DFT results

As measured, Cu3SbSe4 (I-42m) has a volume of 22.59 Å³/atom (diffraction). MACE-MPA-0 (machine-learned potential) gives Cu3SbSe4 (Fmm2) a mean atomic volume of 23.6 A^3/atom.
DFT-PBE predicts that β-NaFeO2-type MgSiN2(100) surface (5.3 Å slab) has a VBM depth below vacuum of 4.68 eV.
PET-MAD-S 1.6 (machine-learned potential) predicts that Al5P3As2 (Imm2) has a bulk modulus B0 of 74 GPa.
DFT-PBEsol predicts that a neutral vacancy on the Sn sublattice (12-fold site) in Remeika phase La3Co4Sn13 (40-atom simulation cell) has an electronic density of states near the Fermi level (within about 0.4 eV) of 0.399 states/eV per atom.
DFT-PBE gives Sb substituting for Si in FeSi-type RuSi (P213) (1 in 16) a substitutional energy of 2.30 eV.
DFT-PBEsol gives InScO3(001) surface (C2/m) (13.1 Å slab) an average nearest-neighbor distance ⟨dNN⟩ of 2.077 Å, a distance between the top and bottom atomic planes of the slab of 10.93 Å and a shortest interatomic contact of 1.981 Å.
DFT-PBEsol gives Ge incorporated on the Al sublattice (4-fold site) in a sheet of CuAl2S4 (on 1 of 8 sublattice sites) (remark: doubtful) an E_vac − EF of 6.64 eV.
DFT (r2SCAN) gives a neutral Sb-on-Ag antisite defect (3-fold site) in Ag5HgSbO6 (P-31c) (26-atom cell, μi = μi(pure element)) an energy of formation of 0.01 eV.
DFT-PBEsol gives a neutral vacancy on the Ni sublattice in NiSe2 (Pa-3) (24-atom simulation cell) an avg. 1NN radial relaxation around the defect (+ outward, − inward) of 0.021 Å and a maximum change in position of a host atom of 0.077 Å.
DFT-PBEsol predicts that Zn incorporated on the Cu sublattice (site 2 of 2) in ScCu3In2O6 (P-3m1) (on 1 of 9 sublattice sites) has an a-axis lattice constant of 3.281 Å, a unit-cell parameter c of 17.29 Å, an average distance from the dopant site to its 2 nearest neighbors of 1.885 Å and a relative variation of the volume per atom of 0.907 %.
DFT-PBE predicts that In2PAs (I-42d) has a mean atomic volume of 28.0 A^3/atom.
PET-OMat-S (machine-learned potential) gives ZrTiN2 (Pmmn) a formation energy of -1.67 eV/atom.
DFT-PBEsol predicts that Al3PAsSb(010) surface (Cm) (6.1 Å slab) has a surface formation energy of 0.80 J/m².
DFT-PBEsol predicts that InBi (Immm) has an electronic density of states near the Fermi level (within about 0.4 eV) of 0.480 states/eV per atom.
Measurements on bulk HfO2 (amorphous) find a band gap of 5.7 eV (electron energy loss spectroscopy). DFT-PBEsol predicts that the (100) surface of rutile HfO2 (P42/mnm) (7.2 Å film) has a calculated band gap of 3.78 eV.
hybrid DFT (HSE06) predicts that Ti incorporated on the Nb sublattice in 1:2 ordered perovskite Ba3MgNb2O9 (with 25% titanium) has a calculated gap between the highest occupied and lowest unoccupied levels of 0.000 eV.
AM05 predicts that a (010) surface slab of NiSi (ca. 10 Å thick, outermost nickel exchanged for palladium) has an E_vac − EF of 4.77 eV.
rev-vdW-DF2 predicts that Pb3SnO4 (Pmm2) has a formation energy of -1.31 eV/atom.
DFT-PBEsol predicts that AlSb(110) surface (10.9 Å slab) has a surface formation energy of 0.64 J/m².
DFT-PBEsol predicts that AgAl (R-3m) has a mean atomic volume of 16.2 A^3/atom.
SevenNet-0 (machine-learned potential) predicts that Cd incorporated on the Cu sublattice in CuInSTe (R3m) (on 1 of 7 sublattice sites) has a substitutional energy of -0.66 eV.
DFT-PBE gives a neutral N vacancy (site 3 of 4) in WMoN2 (P3m1) (32-atom cell) an electronic density of states near the Fermi level (within about 0.4 eV) of 0.373 states/eV per atom.
DFT (r2SCAN) predicts that Fe incorporated on the Ti sublattice in BaSrTi2O6 (Pm) (on 1 of 8 sublattice sites) has a total magnetic moment per cell of 4 μB and a maximum atom-resolved spin moment of 3.101 μB.
DFT (LDA) predicts that W incorporated on the Ta sublattice (site 3 of 3) in Ta5VC6 (P-3m1) (with 20% tungsten) has an electronic density of states near the Fermi level (within about 0.4 eV) of 0.379 states/eV per atom.
PBE+D3(BJ) predicts that W2Mo2STe7 (Pm) has a mean interlayer d-spacing of 13.17 Å.
DFT-PBE gives NbMn (Cmmm) an a-axis lattice constant of 3.152 Å, a lattice parameter b of 4.494 Å, a unit-cell parameter c of 4.110 Å, a ρ_calc of 8.434 g/cm3, an average nearest-neighbor distance ⟨dNN⟩ of 2.590 Å and a shortest interatomic contact of 2.590 Å.
In the lab, MnCoSi (Pnma) shows a volume of 12.34 Å³/atom (diffraction). DFT-PBE predicts that TiNiSi-type MnCoSi has a mean atomic volume of 11.9 A^3/atom.
DFT-PBEsol gives As incorporated on the Sn sublattice (site 1 of 2) in Ag5HgSn2 (Pm) (on 1 of 8 sublattice sites) an electronic density of states near the Fermi level (within about 0.4 eV) of 0.271 states/eV per atom.
When RuAl (Pm-3m) is measured, the volume is 13.39 Å³/atom (diffraction). DFT-PBEsol gives B2 RuAl (Pm-3m) a mean atomic volume of 13.2 A^3/atom.
DFT (r2SCAN) gives a neutral Mg vacancy (9-fold site) in YAgMg (P31m) (27-atom cell) an avg. 1NN radial relaxation around the defect (+ outward, − inward) of -0.240 Å and a maximum change in position of a host atom of 0.779 Å.
DFT-PBE predicts that a neutral vacancy on the Te sublattice in rock-salt BaTe (32-atom simulation cell) (remark: doubtful: the moment doesn't fit the electron count, so bands are partly filled on this k-mesh) has a total magnetic moment per cell of 0.750 μB and a maximum atom-resolved spin moment of 0.008 μB.
DFT (r2SCAN) predicts that Sc3In2GaN6 (C2/m) (remark: doubtful: the cell and its end members may not have kept one structure) has an E_mix (ref. ScInN2 and ScGaN2, both P4/mmm) of 3.775 meV atom⁻¹.